First-principles data

BaCa5O6 (space group C2/m) was studied in MACE-MPA-0 (machine-learned potential), where its heat of formation equals -2.9 eV per atom.
Within r²SCAN+rVV10, the Hf-Mn-Ni compound HfMn₂Ni₉ (space group I4/mmm) (I4/mmm chemical order, 56% hetero-pairs) (remark: doubtful: it includes the strain energy of another functional's geometry) is found to have a heat of formation of -0.3 eV per atom.
K₂MnSe₂ (potassium manganese selenide) (space group Ibam) was studied in HSE06 (remark: not the ground state), where its heat of formation equals -1.2 eV per atom.
Within PET-OMat-S (machine-learned potential), Ti₂Ir₂Co₂ZnGa (space group P4̄m2) is found to have a K0 of 197 GPa.
Within PET-OMat-S (machine-learned potential), the Ba-Mg-Bi compound Ba₂MgBi₂ (space group Cmc2₁) (uniaxial strain ε = -1.6% along [010]) is found to have a strain-induced change in total energy of 0.982 meV atom⁻¹ and a uniaxial tensile stress (negative in compression) of -0.477 GPa.
the Ag-Ni-Au-In compound AgNi₃Au₃In₃ (space group P3m1) was studied in SevenNet-l3i5 (machine-learned potential), where its elastic stiffness constant C44 equals 18.92 GPa, its ν_VRH equals 0.416, its polycrystalline longitudinal sound velocity equals 3.313 km/s, its polycrystalline transverse sound velocity equals 1.259 km/s and its Debye temperature from elastic constants equals 161.2 K.
Ca₃Ga₃Si₂SbO₁₄ (space group P321) ((0001) plane strained biaxially by +1.5%) was studied in r²SCAN, where its me* equals 0.45 m_0.
Within PBEsol+DMFT, Fe2PtAu3Ir2 (space group Pmmm) is found to have a largest persistent d-electron local moment in the paramagnet of 2.780 μ_B and a highest instantaneous on-site magnetic moment of the d electrons of 2.943 μ_B.
Within GGA-PBEsol, KNp2Te6 (space group Immm) (+2% biaxial strain in the (001) plane) is found to have a volume of 33 Å^3/atom.
Within HSE06, rhombohedral NiLa₂MnO₆ (space group R3̄) is found to have a calculated bandgap of 2.9 eV. In experiments on NiLa2MnO6 (monoclinic B-site ordered double perovskite, P21/c), the band gap is 1.42 eV (ceramic, UV-visible absorption).
tetragonal diplatinum silicide was studied in TPSS (remark: doubtful: it includes the strain energy of another functional's geometry), where its heat of formation equals -0.7 eV per atom. Experiment gives it a formation enthalpy of -190 kJ/mol (298.15 K, calorimetry).
Within mBEEF, Fe₈P₂Sb₅As (space group Cm) is found to have a density of states within about 0.4 eV of the Fermi energy of 0.504 states/eV per atom, a spin polarisation of the electronic states near the Fermi level of -10.43 % and a highest spin moment of any atom of 1.380 μ_B.
PbHg2STe2 (space group Imm2) (on the lattice of PbCd2STe2) was studied in HSE06, where its calculated minimum direct band gap equals 1.248 eV.
Within HSE06, InAl₂C (indium aluminum carbide) (space group R3̄m) (remark: doubtful: it includes the strain energy of another functional's geometry) is found to have a heat of formation of 0.0 eV per atom.
the Rh-Pt-Ag-Al compound RhPtAg₂Al₄ (space group P4mm) was studied in LDA, where its density of states within about 0.2 eV of the Fermi energy equals 0.346 states/eV per atom.
Within MACE-MPA-0 (machine-learned potential), RuPd4PtSi3 (space group Amm2) (remark: without LO-TO splitting) is found to have a maximum zone-center phonon frequency (no LO-TO splitting) of 370 cm⁻¹.
Mo₆InSi (molybdenum indium silicide) (space group P4/mmm) was studied in r²SCAN, where its elastic stiffness constant C33 equals 290.2 GPa, its elastic stiffness constant C44 equals 115.5 GPa, its ν_VRH equals 0.369, its polycrystalline longitudinal sound velocity equals 5.790 km/s, its polycrystalline transverse sound velocity equals 2.640 km/s and its Debye temperature from elastic constants equals 354.1 K.
C₈H₈BrNSe₂ (space group P2₁) was studied in r²SCAN+D3(BJ), where its smallest first-neighbour distance of carbon equals 1.080 angstrom and its longest C bond length in the first coordination shell equals 1.449 angstrom.
aluminium tetraoxycarbide (space group Cmc2₁) ((001) plane strained biaxially by +1%) was studied in GGA-PBEsol, where its strain-induced change in total energy equals 1.711 meV atom⁻¹ and its mean in-plane stress (negative in compression) equals 2.357 GPa.
Within PBEsol+D3(BJ), Cu₃AsSe₄ (space group Pmm2) is found to have a density of states within about 0.4 eV of the Fermi energy of 0.553 states/eV per atom.
Within GGA-PBEsol, the Ta-Mn-Fe-Al compound Ta₂Mn₂FeAl (space group Cmcm) (remark: without LO-TO splitting) is found to have a maximum zone-center phonon frequency (no LO-TO splitting) of 458 cm⁻¹.
Within HSE06, quartz-type germanium(IV) oxide (-3% strain along [0001], no Poisson relaxation) is found to have a me* of 0.41 m_0.
Within GAM, NiSiP₂ (space group P4̄m2) is found to have a density of states within about 0.2 eV of the Fermi energy of 0.419 states/eV per atom, a mean Fermi speed of 4.639 10⁵ m/s, a G_VRH of 51.49 GPa, an E_VRH of 133.5 GPa, an elastic stiffness constant C11 of 174.0 GPa and an elastic stiffness constant C12 of 50.46 GPa.
Within evGW@r²SCAN, Ca₃SiO (space group Imma) (uniaxial strain ε = -2% along [100]) is found to have a calculated bandgap of 0.9 eV. When unstrained Ca3SiO (Imma) is measured, the band gap is 0.87 eV (powder, diffuse reflectance).